Simulation summary

According to PBEsol, Zn3CdMg2Te6 (P3m1, #156) has a cell volume per atom of 30.7 Å3/atom.
At the r2SCAN+rVV10 level, HgNi (Pm-3m) shows a cell volume per atom of 14.8 Å3/atom. When HgNi (P4/mmm) is measured, the volume is 13.98 Å³/atom (diffraction).
At the SevenNet-0 (machine-learned potential) level, Cu3MnAu8 (C2/m, #12) shows a cell volume per atom of 16.3 Å3/atom.
At the MACE-MPA-0 (machine-learned potential) level, MgRu2Ge2 (I4/mmm) shows a cell volume per atom of 17.2 Å3/atom.